Computed values

crystal	space group	system	theory	remark	result	lab value
chromium antimonide	P6_3/mmc, no. 194	hexagonal wurtzite as starting point	revPBE	-	magnetic moment per atom 1.53 μ_B/atom	-
W2S3Se	-	sheet, +3% uniaxial strain along a shortest lattice vector, other dimensions held	PET-OMat-S (machine-learned potential)	-	energy relative to the unstrained structure 10.18 meV atom⁻¹; in-plane uniaxial stress (+ tensile, − compressive) 3.518 N/m	-
CoCu	C2/m, no. 12	+1.6% strain along the [100] axis, no transverse cell relaxation	DFT (PBE)	-	largest local magnetic moment (spin contribution) 1.614 μ_B; energy relative to the unstrained structure 2.370 meV atom⁻¹; axial stress under uniaxial loading (tensile positive) 4.064 GPa	-
ordered Ge0.25Si0.75	P-4m2, no. 115	(100) biaxial strain, ε = +1%	PET-MAD-S 1.6 (machine-learned potential)	-	volume 21.1 Å³ per atom	-
ordered In0.5Al0.5P0.5Sb0.5	P3m1, no. 156	-	PBE+D3(BJ)	-	bulk elastic modulus 58 GPa	-
MoS4Ta	Pm, no. 6	-	optB88-vdW	-	volume 19.0 Å³ per atom	-
HfPtSi	F-43m	-	GW (G0W0 from PBE)	-	theoretical band gap 1.62 eV	-
AlAsB3N3	P3m1, no. 156	-	DFT (PBEsol)	-	volumetric mass density 4.177 g/cm³; average nearest-neighbor distance 1.711 Å; lattice constant a 2.603 Å; unit-cell edge length c 23.90 Å; average distance from the B site to the atoms in its nearest-neighbour shell 1.582 Å	-
CN2NbZr2	Cm, no. 8	Cm chemical order, 56% hetero-pairs	MACE-MPA-0 (machine-learned potential)	-	energy relative to the ordered Pm structure -1.328 meV atom⁻¹	-
ordered Cd0.75Hg0.25Te	Cm, no. 8	-	rev-vdW-DF2	-	volume 35.5 Å³ per atom	-
ordered Sn0.5Si0.5O2	C222_1, no. 20	+2.4% strain along the [100] axis, no transverse cell relaxation	SevenNet-l3i5 (machine-learned potential)	-	energy relative to the unstrained structure 0.521 meV atom⁻¹; axial stress under uniaxial loading (tensile positive) 0.397 GPa	-
copper dialuminide	I4/mmm, no. 139	under biaxial strain of +2.4% in the (001) plane, other dimensions fixed	DFT (PBEsol)	-	mean density of states in a window of roughly ±0.2 eV centred on E_F 0.366 states/eV per atom; average Fermi velocity 11.37 10⁵ m/s; energy relative to the unstrained structure 11.89 meV atom⁻¹; mean in-plane stress (negative in compression) 5.283 GPa	-
NaNO2	Imm2	-0.8% uniaxial strain along [010]	DFT (PBE)	without LO-TO splitting	highest phonon wavenumber at q = 0 (without LO–TO splitting) 1290 cm^-1	unstrained NaNO2 (Imm2): highest zone-centre phonon = 1327 cm⁻¹ (powder, Raman)
aluminum niobate	Imm2, no. 44	(001) biaxial strain, ε = +1%	DFT (PBE)	doubtful	hole eff. mass (directional harmonic avg.) 1.708 m0	-
4H-SiC	P63mc	started as P63mc	PET-OMat-S (machine-learned potential)	-	bulk elastic modulus 213 GPa	bulk modulus = 220 GPa (4H, 300 K, adiabatic, from measured elastic constants)
ordered Hf0.5Ti0.5S3	-	2D sheet	hybrid DFT (HSE06)	-	theoretical lowest direct bandgap 1.501 eV	-
NbO5Ta	Pm, no. 6	-	DFT (PBEsol)	doubtful	hole eff. mass (directional harmonic avg.) 2.170 m0	-
Se	P3121	+1.2% biaxial strain in the (0001) plane	PBE+D3(BJ)	-	volume 24.6 Å³ per atom	unstrained Se (P3121): volume = 27.26 Å³/atom (diffraction)
AgCu	P4/mmm, no. 123	+3% strain along the [001] axis, no transverse cell relaxation	DFT (PBEsol)	-	mean density of states in a window of roughly ±0.2 eV centred on E_F 0.282 states/eV per atom; average Fermi velocity 10.05 10⁵ m/s	-
cadmium iodide	-	2D sheet	hybrid DFT (HSE06)	-	CBM depth below vacuum 3.84 eV	-
Ba2O6RuTa	Fm-3m, no. 225	-	DFT (PBE)	-	volumetric mass density 7.986 g/cm³; average nearest-neighbor distance 2.191 Å; lattice constant a 8.157 Å; mean Ru-site bond distance (CN = 6) 2.069 Å	-
Ge2Si3Sn	Imm2, no. 44	ε_[100] = -2.4%, uniaxial	DFT (PBEsol)	-	maximum first-shell Si–neighbour separation r_max 2.550 Å; mean lateral strain ε_lat 0.517 %	-
sodium lanthanum titanate	Amm2, no. 38	-	DFT (PBEsol)	-	theoretical band gap 1.94 eV	-
Ba2Hf7Se16	R-3, no. 148	-	DFT-LDA	-	electron effective mass m* 0.97 m0	-
Nb2CN	R-3m	-	DFT (PBEsol)	doubtful: it includes the strain energy of another functional's geometry	energy relative to the ordered P4/mmm structure -31.27 meV atom⁻¹	-
vanadium diselenide	-	2D sheet, -0.5% uniaxial strain along the shortest lattice vector	DFT (PBEsol)	not the ground state	energy relative to the unstrained structure 0.256 meV atom⁻¹; in-plane uniaxial stress (+ tensile, − compressive) -0.409 N/m	-
SSeTi	P-3m1, no. 164	+1.6% strain along the [11-20] axis, no transverse cell relaxation	DFT-LDA	-	theoretical band gap 0.00 eV	-
ordered In1.5Ga0.5O3	R3, no. 146	ε_[0001] = +1.2%, uniaxial	vdW-DF-cx	-	theoretical band gap 1.04 eV	-
NiClI	-	sheet	DFT (PBEsol)	-	lattice constant a 3.671 Å; average nearest-neighbor distance 2.501 Å; thickness between the outermost atoms 2.770 Å; shortest Cl–neighbor distance in the first coordination shell 2.430 Å; maximum first-shell Cl–neighbour separation r_max 2.430 Å	-
rubidium zinc fluoride	Pm-3m, no. 221	in the unit cell of RbCdF3	DFT (r2SCAN)	without LO-TO splitting	highest phonon wavenumber at q = 0 (without LO–TO splitting) 236 cm^-1	-
AgGeLi2	Fm-3m, no. 225	-	PET-OMAD-S (machine-learned potential)	-	formation enthalpy -0.25 eV per atom	-
Ir5NiTa2Ti2	P4mm, no. 99	-	DFT (r2SCAN)	-	mean density of states in a window of roughly ±0.2 eV centred on E_F 0.843 states/eV per atom	-